First-principles data

Crystal & Space group & System & Theory & Remark & V/N [A^3/atom] & measured \\
\hline
Pb$_{2}$SnSeTe$_{2}$ & Cm, no. 8 & - & SG4 & - & 31 & - \\
digallium pentatelluride (Ga$_{2}$Te$_{5}$) & I4/m, no. 87 & - & DFT-PBEsol & - & 30 & - \\
scheelite-type calcium molybdenum oxide & - & - & DFT (LDA) & - & 12 & volume = 12.99 Å³/atom (298 K, diffraction) \\
HgMg$_{3}$Se$_{3}$Te & P3m1, no. 156 & -2.4% (11$\bar{2}$0) biaxial strain & PBEsol+D3 & doubtful: this method may have relaxed the cell to another structure than the given one & 27 & - \\
Hg$_{2}$Cd$_{2}$Se$_{3}$Te & P$\bar{4}$m2, no. 115 & - & DFT-PBEsol & - & 30 & - \\
CaZn$_{2}$Al$_{2}$ & I4/mmm, no. 139 & - & SevenNet-0 (machine-learned potential) & - & 20 & - \\
KCdPO$_{4}$ & I$\bar{4}$, no. 82 & - & DFT (r2SCAN) & - & 18 & - \\
Cu$_{3}$VS$_{2}$Te$_{2}$ & Cmm2, no. 35 & - & DFT-PBEsol & - & 22 & - \\
TiNb$_{2}$Sb & P4$_{2}$/mmc, no. 131 & - & BEEF-vdW & - & 18 & - \\
In$_{3}$P$_{2}$As & I$\bar{4}$m2, no. 119 & - & DFT (r2SCAN) & - & 27 & - \\
CsLi2BiBr6 & R-3 & +0.5% biaxial strain in the (10-10) plane & DFT-PBEsol & - & 36 & - \\
Ca$_{2}$Cu$_{2}$Sn & Cmmm, no. 65 & - & DFT-PBEsol & - & 21 & - \\
SnSTe & C2/m, no. 12 & +0.8% (100) biaxial strain & DFT (LDA) & - & 27 & - \\
HfFeIrZn & F$\bar{4}$3m, no. 216 & - & MACE-MPA-0 (machine-learned potential) & - & 15 & - \\
LaSeO & Cmce, no. 64 & - & DFT (r2SCAN) & - & 21 & - \\
TiAg$_{2}$Al & Fm$\bar{3}$m, no. 225 & - & AM05 & - & 16 & - \\
caesium azide (CsN$_{3}$) & R$\bar{3}$m, no. 166 & - & optB88-vdW & - & 27 & - \\
ZnHgSeTe & P3m1, no. 156 & - & PET-OMAD-S (machine-learned potential) & - & 28 & - \\
cadmium metastannate (CdSnO$_{3}$) & P2$_{1}$/m, no. 11 & - & HSEsol & - & 15 & - \\
NiAu$_{3}$ & P4/mmm, no. 123 & - & WC & - & 15 & - \\
InGa$_{3}$N$_{4}$ & R3m, no. 160 & - & DFT (r2SCAN) & - & 12 & - \\
tin monotelluride (SnTe) & Pnma, no. 62 & P = 1 GPa & r²SCAN+rVV10 & - & 31 & SnTe (Fm-3m) at ambient pressure: volume = 31.55 Å³/atom (diffraction) \\
Sn$_{2}$SiC & P3m1, no. 156 & ε_[0001] = +1%, uniaxial & DFT-PBEsol & - & 21 & - \\
yttrium orthoscandate (YScO$_{3}$) & Imma, no. 74 & P = 10 GPa & DFT (r2SCAN) & - & 12 & - \\
AgTeF$_{6}$ & Fm$\bar{3}$m, no. 225 & - & PET-MAD-S 1.6 (machine-learned potential) & - & 20 & - \\
MgCdSnS$_{3}$ & P3m1, no. 156 & - & DFT (LDA) & - & 20 & - \\
TiGeO$_{4}$ & I$\bar{4}$m2, no. 119 & -1% (001) biaxial strain & DFT-PBEsol & - & 11 & - \\
Pb2HgSn3Se6 & C2/m & -2% uniaxial strain along [010] & DFT (r2SCAN) & - & 28 & - \\
MoMn$_{5}$ & C2/m, no. 12 & - & DFT-PBEsol & - & 11 & - \\
Ti$_{3}$Ag & Pm$\bar{3}$n, no. 223 & - & r²SCAN-L & - & 17 & Ti3Ag (P4/mmm): volume = 17.31 Å³/atom (diffraction) \\
Mg$_{5}$Zn$_{2}$O$_{7}$ & I4/mmm, no. 139 & - & rigid-ion Morse (force field) & - & 9 & - \\
TiSi$_{3}$Ge$_{4}$ & Pm, no. 6 & - & DFT-PBEsol & - & 19 & - \\